{"formula": "monoclinic C16F8I2", "sg": "P2_1/c", "case": "external pressure of 6 GPa", "xc": "r2SCAN+D3(BJ)", "longest C–neighbour distance in the first coordination sphere [Å]": 1.406, "change in cell volume [%]": -19.64}
{"formula": "orthorhombic Y2AuCu", "sg": "Pmc2_1", "xc": "DFT-PBEsol", "D(E) averaged from about 0.2 eV below to about 0.2 eV above EF [states/eV per atom]": 0.783}
{"formula": "tetragonal BaZn3Si", "sg": "P4/nmm", "xc": "DFT-HSE06", "ΔHf [eV/atom]": -0.14}
{"formula": "orthorhombic VC (vanadium monocarbide)", "sg": "Cmcm", "xc": "PBEsol+DMFT", "maximum dynamically screened moment of a d shell in the paramagnetic state [μB]": 0.115, "largest unscreened (instantaneous) d-shell local moment [μB]": 1.752, "quasiparticle mass enhancement": 1.174}
{"formula": "trigonal HfVSe3Te", "sg": "P3m1", "xc": "DFT-HSE06", "computed bandgap [eV]": 0.00}
{"formula": "monoclinic Al5Ga3P6Sb2", "sg": "Cm", "xc": "PET-OMAD-S (machine-learned potential)", "ΔHf [eV/atom]": -0.35}
{"formula": "ReNi4", "sg": "I4/m", "xc": "RPA@r2SCAN", "ΔHf [eV/atom]": -0.01}
{"formula": "monoclinic C5H12N2S", "sg": "P2_1/c", "case": "external pressure of 1 GPa", "xc": "rVV10", "computed min. direct gap [eV]": 3.746}
{"formula": "Mn2Cd5Ga", "sg": "Pbam", "case": "on the lattice of Mn2Zn5Ga", "xc": "DFT-HSE06", "magnetic moment per atom [μ_B/atom]": 0.89}
{"formula": "NiRuAl3", "sg": "Cmcm", "xc": "r2SCAN+rVV10", "ΔHf [eV/atom]": -0.58}
{"formula": "tetragonal C5H12Te4", "sg": "I-4", "xc": "r2SCAN+rVV10", "ΔHf [eV/atom]": 0.08}
{"formula": "monoclinic C10H6In2F4N4", "sg": "C2/m", "xc": "PBEsol+D3", "computed min. direct gap [eV]": 3.335}
{"formula": "hexagonal Lu2AsTe", "sg": "P-6m2", "xc": "PET-OMAD-S (machine-learned potential)", "atomic volume [Å3/atom]": 25.0}
{"formula": "orthorhombic Rb2MgIBr3", "sg": "Immm", "xc": "HLE17", "remark": "doubtful", "mh* (harmonic average over directions) [m₀]": 1.409}
{"formula": "monoclinic ScSbSe3", "sg": "P2_1/m", "case": "under biaxial strain of +0.8% in the (001) plane", "xc": "r2SCAN+D3(BJ)", "electron effective mass [m₀]": 0.72}
{"formula": "rhombohedral CaTl2Se2O8", "sg": "R-3m", "xc": "HISS+SOC", "min. optical phonon freq. at Γ (imag. as negative) [cm^-1]": -36.29}
{"formula": "hexagonal LuAu2", "sg": "P6/mmm", "case": "uniaxial strain ∥ [0001]: +2.4%", "xc": "DFT-r2SCAN", "atomic volume [Å3/atom]": 20.9}
{"formula": "orthorhombic TaV3Cu4", "sg": "Pmm2", "xc": "DFT-PBEsol", "ΔHf [eV/atom]": 0.11}
{"formula": "Nb3Zr2W3", "sg": "Immm", "case": "on the lattice of Nb3V2W3", "xc": "DFT-HSE06", "D(E) averaged from about 0.2 eV below to about 0.2 eV above EF [states/eV per atom]": 0.701}
{"formula": "trigonal Mg2Sn4CN", "sg": "P-3m1", "xc": "DFT-HSE06", "computed bandgap [eV]": 0.00}
{"formula": "monoclinic La4PdO7", "sg": "C2/m", "case": "uniaxial strain ∥ [100]: -4.5%", "expt.": "unstrained La4PdO7 (C2/m): volume = 15.51 Å³/atom (diffraction)", "xc": "MACE-MPA-0+D3(BJ) (machine-learned potential)", "atomic volume [Å3/atom]": 15.4}
{"formula": "trigonal Sc6AsN5", "sg": "P31m", "case": "under biaxial strain of +1% in the (0001) plane, other dimensions fixed", "xc": "DFT (LDA)", "remark": "doubtful: it relaxed to a cell whose proportions differ from the given one's by over 8%", "computed bandgap [eV]": 1.70}
{"formula": "cubic LaSi3", "sg": "Pm-3m", "xc": "DFT-r2SCAN", "computed bandgap [eV]": 0.00}
{"formula": "monoclinic RuIrCu3Al5", "sg": "Cm", "xc": "r2SCAN+SOC", "D(E) averaged from about 0.2 eV below to about 0.2 eV above EF [states/eV per atom]": 0.298}